{"compound": "orthorhombic platinum gold zirconium oxide (PtAu2ZrO5)", "space_group": "Pmn21, No. 31", "method": "r2SCAN+rVV10", "mean atomic volume [Å^3/atom]": 13.7}
{"compound": "orthorhombic zirconium fluoride (ZrF4)", "space_group": "Fmmm, No. 69", "experiment": "ZrF4 (C2/c): formation enthalpy = -445 kcal/mol (single crystal, 298 K); ZrF4 (P42/m): volume = 12.04 Å³/atom (293 K, diffraction)", "method": "the learned potential PET-MAD, at its own relaxed structure and not DFT's", "MLIP-relaxed volume [Å^3/atom]": 12.71, "ML-potential energy of formation for structures optimised with the same potential [eV atom⁻¹]": -4.037, "ΔE_MLIP vs. competing phases (all phases MLIP-relaxed) [meV per atom]": 17}
{"compound": "orthorhombic TiSi2N4", "space_group": "Pbca, No. 61", "method": "r²SCAN", "mean atomic volume [Å^3/atom]": 10.4}
{"compound": "Hg2W9O27", "space_group": "P-62m", "method": "HSE", "heat of formation [eV atom⁻¹]": -1.95}
{"compound": "hexagonal Co-Ir compound CoIr(0001)", "space_group": "P-6m2, No. 187", "method": "r²SCAN", "surface energy [J/m²]": 2.22}
{"compound": "Zr2RuO6", "space_group": "Pbcn", "method": "r²SCAN", "maximum local magnetic moment [μ_B]": 1.12, "magnetization [T]": 0.00, "energy of the lowest non-ferromagnetic order relative to the ferromagnetic state [meV per magnetic atom]": -2}
{"compound": "tetragonal lithium beryllium chloride (Li2BeCl4)", "space_group": "I-4, No. 82", "method": "r²SCAN", "mean atomic volume [Å^3/atom]": 20.7}
{"compound": "orthorhombic Pt-Hg-Cd compound Pt3HgCd2", "space_group": "Cmcm, No. 63", "method": "r²SCAN", "remark": "with spin-orbit coupling", "signed distance to the hull of all other phases (positive above) [meV per atom]": 31}
{"compound": "monoclinic Sm4AsS3", "space_group": "C2/m, No. 12", "method": "the Hubbard-I limit (on PBEsol, with multiplets scaled to measurement)", "energy of the unoccupied 4f level above the Fermi level [eV]": 0.64, "rare-earth valence (Hubbard-I)": 3}
{"compound": "monoclinic sodium vanadium sulfide (NaV4S8)", "space_group": "Cm, No. 8", "system": "(1 0 -1) surface plane", "method": "r²SCAN", "surface energy [J/m²]": 0.23}
{"compound": "FeNb6O4", "space_group": "P4/mmm", "method": "GGA-PBEsol", "net magnetic moment μ [μ_B/atom]": 0.00}
{"compound": "Y3GeTaCl5", "space_group": "I-4m2", "method": "r2SCAN+rVV10", "remark": "the magnetic order is undecided", "net magnetic moment μ [μ_B/atom]": 0.00}
{"compound": "tetragonal Li2AlBO4", "space_group": "I-4, No. 82", "experiment": "Li2AlBO4 (P21/c): volume = 10.18 Å³/atom (293 K, diffraction)", "method": "r²SCAN", "mean atomic volume [Å^3/atom]": 8.6}
{"compound": "monoclinic tin carbide (Sn5C)", "space_group": "P2/m, No. 10", "method": "r²SCAN", "calculated E_g [eV]": 0.00}
{"compound": "monoclinic barium bismuth vanadium oxide (BaBiVO5)", "space_group": "Cm, No. 8", "method": "r2SCAN+rVV10", "net magnetic moment μ [μ_B/atom]": 0.00}
{"compound": "orthorhombic cobalt silicide (Co3Si)", "space_group": "Cmcm, No. 63", "method": "r²SCAN", "heat of formation [eV atom⁻¹]": -0.23}